Calculated properties

Q: What does SOGGA give for Sn3Se2Te [Cmc21] (remark: doubtful: it includes the strain energy of another functional's geometry)?
A: The ΔE relative to P-3m1 is 162.9 meV per atom.

Q: What does HSE06 give for Fe7Ni [Pmmm] (-2.25% (001) biaxial strain)?
A: The computed bandgap is 0.0 eV.

Task: estimate the PBEsol result for In4GaAs5 [I-4].
Answer: C44 37.95 GPa, ν_VRH 0.287, Vickers hardness predicted by an empirical model 4.340 GPa, polycrystalline longitudinal elastic wave velocity vl 4.161 km/s, vt (polycrystal) 2.274 km/s and Debye temperature from elastic wave velocities 251.7 K

Task: estimate the PET-OMAD-S (machine-learned potential) result for TaPd2Al [P63/mmc].
Answer: mean atomic volume 16 Å³ per atom

Task: estimate the OFR2 result for Sc4PbAsTe2 [P2/m].
Answer: mean atomic volume 24 Å³ per atom

Q: What does PBEsol give for AsGaCl6 [R-3] (remark: doubtful: two programs disagree under PBEsol)?
A: The frequency of the lowest Γ-point optical mode (negative values denote imaginary frequencies) is 44.22 cm^-1.

Q: What does HSE06 give for SnPdTe3Se [P3m1] (+1.5% (0001) biaxial strain)?
A: The density of states within about 0.2 eV of the Fermi energy is 0.345 states/eV per atom.

Q: What does r2SCAN give for BaTeWO6 [P3]?
A: The formation enthalpy is -2.2 eV/atom.

Task: estimate the r2SCAN result for TaNiPd [Pmmn].
Answer: density 13.28 g/cm^3, mean NN distance 2.602 Å, unit-cell edge length a 3.228 Å, lattice constant b 8.171 Å, c 6.562 Å and mean distance d_avg of the 12 nearest atoms from the Ta site 2.762 Å

Q: What does MACE-MPA-0 (machine-learned potential) give for Ga6N2P3Sb [Pm]?
A: The Voigt–Reuss–Hill shear modulus is 31.56 GPa, the Hill-averaged Young's modulus is 82.00 GPa, the ν_VRH is 0.299, the polycrystalline longitudinal elastic wave velocity vl is 4.738 km/s, the vt (polycrystal) is 2.536 km/s and the Debye temperature from elastic wave velocities is 318.0 K.

Q: What does optB88-vdW give for pyrite-type PtP2 [Pa-3]?
A: The Voigt–Reuss–Hill shear modulus is 118.5 GPa, the Hill-averaged Young's modulus is 287.9 GPa, the C11 is 384.9 GPa, the C12 is 59.21 GPa and the C44 is 95.65 GPa.

Experimentally, ScSi2 (P6/mmm) has a volume of 14.97 Å³/atom (diffraction).
Q: What does LDA give for ScSi2 [Fm-3m]?
A: The mean atomic volume is 19 Å³ per atom.